Computed values

* orthorhombic Zn3O2S (Imm2): GGA-PBE computed direct band gap 0.486 eV
* tetragonal Cd3SeTe2 (1 0 0) surface (I-4m2), film thickness 9.0 Å: GLLB-SC computed direct band gap 2.359 eV
* tetragonal AlInN2 (I-42d): HSE computed direct band gap 2.580 eV [experimental value: Al0.5In0.5N (alloy, wurtzite, P63mc): optical gap = 2.56 eV (film, sputtered on sapphire, degenerate n-type 10^20-10^21 cm-3, Burstein-Moss shifted)]
* CsNa2BO3 (Pmmn), (100) surface, 11.7 Å film: HSE06@PBE computed direct band gap 3.916 eV
* tetragonal SiS2 (P42/nmc), 2D form, 1 layer thick: DFT-LDA computed direct band gap 2.085 eV
* rhombohedral AlGaO3 (0001) surface (R-3), film thickness 8.8 Å: GGA-PBEsol computed direct band gap 3.697 eV [experimental value: AlGaO3 (alloy, R-3c): band gap = 6.45 eV (film, XPS energy-loss onset)]
* 3R-MoTe2, 2D form, 1 layer thick: DFT-LDA computed direct band gap 1.110 eV [experimental value: MoTe2 (P63/mmc): smallest direct gap = 1.06 eV (roughly, as the A exciton's energy, at an unstated temperature, by spectroscopic ellipsometry, on exfoliated multilayer flakes)]
* trigonal ZnCdO2 (11-20) surface (P3m1), film thickness 10.1 Å: HSE03 computed direct band gap 1.834 eV
* rhombohedral Ga2TeSe (R3m): DFT-LDA computed direct band gap 0.256 eV [experimental value: GaTe0.5Se0.5 (alloy, monoclinic, C2/m): band gap = 1.8 eV (nanostructure, photoluminescence)]
* rhombohedral GaGeTe (R-3m), 2D form, 1 layer thick: DFT-LDA computed direct band gap 1.067 eV
* TiO2-II (0 0 1) surface, film thickness 9.8 Å: HSE computed direct band gap 4.058 eV [experimental value: bulk TiO2 (anatase, I41/amd): smallest direct gap = 3.98 eV (experiment quoted from earlier work)]
* trigonal B2AsSb (11-20) surface (P3m1), film thickness 7.1 Å: GGA-PBE computed direct band gap 1.098 eV
* Mg2SO (P4/mmm), (110) surface, 9.7 Å film: PBE0@PBE computed direct band gap 5.172 eV
* tetragonal SnBaF4 (P4/nmm), 2D form, number of layers: 2: HSE06@PBE computed direct band gap 4.372 eV
* InGaP2 (P3m1), (11-20) surface, 4.0 Å film: PBEsol+D3 computed direct band gap 2.026 eV [experimental value: bulk Ga0.5In0.5P (alloy, F-43m): band gap = 1.9 eV (298 K, direct, random alloy (disordered Ga/In))]
* monoclinic Ga2GeSiO7 (0 1 0) surface (Cm), film thickness 8.2 Å: HSE06@PBE computed direct band gap 4.769 eV
* rock-salt TlBr (Fm-3m), (110) surface, 18.6 Å film: HSE06@PBE computed direct band gap 2.889 eV [experimental value: bulk TlBr (Pm-3m): smallest direct gap = 3.05 eV (optical)]
* trigonal Al2NP (11-20) surface (P3m1), film thickness 6.9 Å: GGA-PBEsol computed direct band gap 1.484 eV
* Ruddlesden-Popper Ba2PbO4 (I4/mmm), (001) surface, 20.1 Å film: HSE06@PBE computed direct band gap 2.525 eV
* Li2ClI (R-3m), (11-20) surface, 6.0 Å film: HSE computed direct band gap 4.460 eV
* CdZnSSe (P3m1), (11-20) surface, 8.1 Å film: PBE0@PBE computed direct band gap 3.693 eV [experimental value: Cd0.5Zn0.5S0.5Se0.5 (wurtzite, P63mc): band gap = 2.45 eV (film, 300 K, optical transmission)]
* cubic SnPtS (0 0 1) surface (P213), film thickness 9.2 Å: HSE computed direct band gap 1.229 eV
* orthorhombic BiSI (0 1 0) surface (Pnma), film thickness 4.2 Å: GGA-PBE computed direct band gap 1.909 eV [experimental value: bulk BiSI (Pnma): smallest direct gap = 1.63 eV (room-temperature photoluminescence peak)]
* wurtzite SnC (P63mc), (11-20) surface, 8.9 Å film, hydrogen-capped: GGA-PBEsol computed direct band gap 2.176 eV
* cinnabar (HgS), (10-10)-oriented surface, film thickness 11.9 Å: HSE computed direct band gap 2.579 eV [experimental value: bulk HgS (P3121): band gap = 2.0 eV (red form)]
* HfZrO4 (Pmmn): GGA-PBE computed direct band gap 4.246 eV
* orthorhombic BAl2P2As (1 0 0) surface (Imm2), film thickness 5.5 Å: r²SCAN computed direct band gap 0.631 eV
* tetragonal PbSnS2 (1 1 0) surface (P4/mmm), film thickness 11.8 Å: HSE computed direct band gap 1.538 eV
* SiO2, (001) slab, thickness: approx. 9 Å: GGA-PBE computed direct band gap 3.597 eV
* B20 RuGe: r2SCAN+rVV10 computed direct band gap 0.315 eV [experimental value: band gap = 0.15 eV (B20 cubic, ceramic, electrical resistivity)]
* trigonal MoZrTeO8 (P3m1), 2D form, 1 layer thick: HSE06@PBE computed direct band gap 5.263 eV
* rhombohedral In5As2Sb3 (11-20) surface (R3m), film thickness 4.5 Å: GGA-PBEsol computed direct band gap 1.409 eV [experimental value: bulk InAs0.4Sb0.6 (alloy, F-43m): optical gap = 0.1 eV (298 K, approximate composition of gap minimum; may be raised by Moss-Burstein shift, optical absorption)]